Simulation summary

Compound & Symmetry & Case & Functional & Mean atomic volume [Å3/atom] & measured \\
\hline
monoclinic Al$_2$Ga$_2$As$_3$Sb & C2 & -1% biaxial strain in the (001) plane & DFT-HSE06 & 24.1 & - \\
monoclinic Bi$_3$SbS$_3$Te$_3$ & Pm & -0.8% uniaxial strain along [010] & r²SCAN+D3(BJ) & 30.0 & - \\
trigonal Sn$_2$TiZrC$_4$ & P3m1 & - & HSE12s & 15.2 & - \\
YSeO3F & P21/m & - & DFT-PBEsol & 16.5 & - \\
monoclinic SOCl$_2$ & P2$_1$/m & - & SevenNet-l3i5+D3(BJ) (machine-learned potential) & 24.4 & - \\
trigonal Pb$_2$Ir$_4$Cu$_3$ & P$\bar{3}$m1 & - & DFT-PBEsol & 15.2 & - \\
TaWV2S8 & Pmm2 & - & rVV10 & 18.7 & - \\
trigonal TiZnN$_2$ & P3m1 & - & DFT-PBEsol & 10.4 & - \\
ordered PbCdSe$_{0.5}$S$_{0.5}$Te & Pm, No. 6 & - & r²SCAN+rVV10 & 27.6 & - \\
SrCaAuAg & F-43m & - & r²SCAN+SOC & 26.2 & - \\
Sn3Pb5O12 & P1 & - & DFT-r2SCAN & 14.9 & - \\
NiCuAl & Cmcm & -1.2% biaxial strain in the (010) plane & vdW-DF3-opt1 & 11.5 & - \\
orthorhombic Cu$_2$BaGeSe$_4$ & I222 & -0.75% biaxial strain in the (001) plane & PBE0 & 26.1 & - \\
In2S3 & R-3c & -0.5% biaxial strain in the (10-10) plane & DFT-HSE06 & 22.0 & unstrained In2S3 (R-3c): volume 21.83 Å³/atom (diffraction) \\
orthorhombic Pt$_3$K$_2$Se$_4$ & Fmmm & - & DFT-PBEsol & 25.6 & - \\
cubic ordered Zr$_3$In$_{0.5}$Ga$_{0.5}$ & Pm$\bar{3}$, no. 200 & - & SevenNet-l3i5 (machine-learned potential) & 21.8 & - \\